DFT results

- LaNi₄Y₂Zn₂ (space group C2/m), titanium-for-yttrium substitution (Ti(Y)), substituted fraction x = 1/8: AM05 (remark: doubtful: it includes the strain energy of another functional's geometry) ΔE_sub 0.87 eV
- Cd₂HgMgTe₄ (space group P3m1), neutral vacancy on the tellurium sublattice (V(Te)) (next to 1 Hg and 3 Mg), 32-atom cell, chemical potentials of the pure elements: r2SCAN E_form 2.33 eV
- AlY₆Zn₅(010) surface (space group Cmmm), 7.5 Å thick film: optPBE-vdW (remark: doubtful: it includes the strain energy of another functional's geometry) γ_surf 1.10 J/m2
- tetragonal CaO₃Ti perovskite: HSEsol calculated VBM–CBM gap 3.74 eV [experimental value: CaO3Ti (orthorhombic perovskite, Pnma): band gap 3.5 eV]
- In₂SnSrZn(100) surface (space group I4mm), 7.1 Å thick film: HSE06 work function φ 3.77 eV
- double perovskite AlCa₂O₆Ta: r²SCAN+rVV10 (remark: doubtful) directionally averaged hole effective mass (harmonic mean) 3.600 m_e
- CaPtRuSi₂ (space group I4̄m2), neutral calcium self-interstitial (Caᵢ), 25-atom simulation cell: optB86b-vdW electronic density of states near the Fermi level (within about 0.4 eV) 0.352 states/eV per atom
- F₃InTl(110) surface (space group C2/m), 12.5 Å thick film: vdW-DF-cx electron affinity 3.44 eV
- CrRh(100) surface (space group Cmmm), 5.7 Å thick film: r2SCAN work function φ 4.70 eV
- AsBaMn₂P (space group I4mm): optB88-vdW magnetic moment 0.60 μB/atom
- Ag₂Au₆Ge(110) surface (space group Cmmm), 13.8 Å thick film: WC electronic density of states near the Fermi level (within about 0.2 eV) 0.369 states/eV per atom
- Ca2LaZn2Ga2 (space group R-3m): optPBE-vdW electronic density of states near the Fermi level (within about 0.4 eV) 0.605 states/eV per atom
- In₃Ir₂Mg₃Pd(101̄0) surface (space group P6̄2m), 13.3 Å thick film: r²SCAN+SOC γ_surf 1.33 J/m2
- As₃Ga₂In₂P (space group Pm): r2SCAN calculated max. energy gap near EF 0.497 eV, calculated occupied-unoccupied gap 0.497 eV
- Cu₄Si₂Y₃(001) surface (space group C2/m), 15.3 Å thick film: HSE06 (remark: doubtful: the cells may differ in a second way, such as a distortion that only some of them made, so their differences needn't come from the stated change) work function φ 2.98 eV
- F₅K₄Rb(110) surface (space group C2/m), 10.8 Å thick film: r²SCAN+D4 valence band maximum below the vacuum level 5.64 eV
- Co₄FeGa₃ (space group P4/mmm), osmium-for-iron substitution (Os(Fe)), substituted fraction x = 1/4: r²SCAN+rVV10 (remark: doubtful: it includes the strain energy of another functional's geometry) ΔE_sub 1.18 eV
- VMo2NbS8 (space group Cm), neutral H interstitial, 24-atom cell: r²SCAN+D3(BJ) electronic density of states near the Fermi level (within about 0.4 eV) 0.387 states/eV per atom
- BiLa₂Te (space group R3̄m), selenium-for-tellurium substitution (Se(Te)), substituted fraction x = 1/7: PET-OMat-S (machine-learned potential) ΔE_sub -0.55 eV
- MgZrTiO5 (space group C2/m), (001) surface, 10.2 Å film: LAK calculated VBM–CBM gap 2.44 eV
- Cd₂HgMgSe₄ (space group I4̄2m): r2SCAN K0 51 GPa
- Hg₂MgSeTe₂(010) surface (space group Cm), 4.5 Å thick film: HISS+SOC (remark: doubtful: it includes the strain energy of another functional's geometry) γ_surf 0.18 J/m2
- Ga₂In₃Te₅ (space group C2/m), neutral tellurium-on-indium antisite (Te(In)) (site 2 of 2), 30-atom cell, chemical potentials of the pure elements: LDA (remark: doubtful: it includes the strain energy of another functional's geometry) E_form 0.79 eV
- β-Bi₂O₁₁Ti₄, zirconium-for-titanium substitution (Zr(Ti)) (site 2 of 2), substituted fraction x = 1/8: PBEsol ΔE_sub -0.57 eV